r2SCAN predicts that V (vanadium) (space group Im-3m, no. 229) has a highest phonon frequency of 269 cm-1, a mean phonon frequency of 180 cm-1, a Debye temperature of the mean phonon frequency of 345 K, a widest phonon gap of 0 cm-1, a zero point energy of 33.4 meV/atom and an isochoric specific heat at 298 K of 0.458 J/(g K). Experiment gives it a Debye temperature of 380 K (compiled low-temperature limit). r2SCAN gives NaTbS2 (space group R-3m) (at 600 K) a lattice thermal conductivity within one 100 nm grain (a) of 2.0 W/(m K), a lattice thermal conductivity within one 100 nm grain (b) of 2.0 W/(m K) and a lattice thermal conductivity within one 100 nm grain (c) of 0.66 W/(m K).